WMoO$_{6}$ (space group Pc, #7); HSEsol; theoretical largest eigenvalue gap in the neighborhood of the Fermi level: 2.768 eV; theoretical E$_{LUMO}$ − E$_{HOMO}$: 2.768 eV
GeSiO$_{4}$ (space group Pmn2$_{1}$, #31); PBE0@PBE; theoretical smallest valence-to-conduction band gap at the same k-point: 5.616 eV
TiW (space group Cmmm); optB88-vdW; theoretical band gap E$_{g}$: 0.00 eV
HfTiS$_{4}$ (space group Pc, #7); revPBE; reciprocal of the direction-averaged inverse hole effective mass: 0.410 m_0
cooperite (platinum(II) sulfide); LDA; mean atomic volume: 17.9 Å³ per atom; vs measured: volume 18.36 Å³/atom (diffraction)
Pd$_{2}$Cu$_{3}$ (space group P4/mmm, #123), gold at the copper position (Au$_{Cu}$) (site 2 of 4), dopant: Au, 8.33%; PBE (remark: doubtful); density of states within about 0.4 eV of the Fermi energy: 0.439 states/eV per atom
Th2Al (space group I4/mcm), (101) surface, 6.7 Å film; r²SCAN; mean nearest-neighbour (NN) spacing: 3.048 Å; vertical distance between the film's topmost and bottommost nuclei: 5.099 Å; minimum distance between any two atoms: 2.849 Å
LiGa$_{3}$(111) slab (space group Pm$\bar{3}$m, #221), 4.6 Å slab; PBEsol; mean nearest-neighbour (NN) spacing: 2.768 Å; vertical distance between the film's topmost and bottommost nuclei: 2.876 Å; minimum distance between any two atoms: 2.743 Å